Computed values

Formula  Space group  Theory  Result  experiment
Co3Al2Si3O12  Ia-3d  BLYP  volume 9.9 A^3/atom  volume 9.41 Å³/atom (diffraction)
tetragonal ErPO4 (erbium phosphate)  I4_1/amd, tetragonal  PBE  ω_max(Γ) with LO-TO splitting 1141 cm⁻¹  -
hexagonal CeNi2Al3  P6/mmm, hexagonal  LDA  ΔHf -0.58 eV/atom  -
vacancy-ordered double perovskite Cs2TeBr6  Fm-3m  PBE0  ΔHf -1.17 eV/atom  -
ZrSe3  P21/m  r2SCAN0  calculated band gap 2.20 eV  optical gap 1.2 eV (ZrSe3 type, optical absorption)
Co2TiSi  Fm-3m  PBE+D3  lattice parameter along the a axis 5.683 Å  a = 5.77 Å
natalyite (NaVSi2O6)  -  r2SCAN+D4  volume 10.6 A^3/atom  volume 10.67 Å³/atom (296 K, diffraction)
B1 ytterbium telluride  -  HSE06+D3  lattice parameter along the a axis 6.242 Å  a = 6.34 Å (NaCl type)